DFT results

[PBEsol] Mg2TiO4 [Imma]: ΔE_f = -2.94 eV per atom [experiment: Mg2TiO4 (alloy, Fd-3m): formation enthalpy = -2163 kJ/mol, or -3.203 eV/atom (298 K, quoted from thermochemical tables)]
[r²SCAN+D3(BJ)-ATM] LiRhF6 [R-3]: ΔE_f = -2.01 eV per atom
[PET-OMAD-S (machine-learned potential)] LiTiRhSn [F-43m]: ΔE_f = -0.68 eV per atom
[PET-OMAD-S+D3(BJ) (machine-learned potential)] Cd2HgZnTe4 [Pm]: ΔE_f = -0.21 eV per atom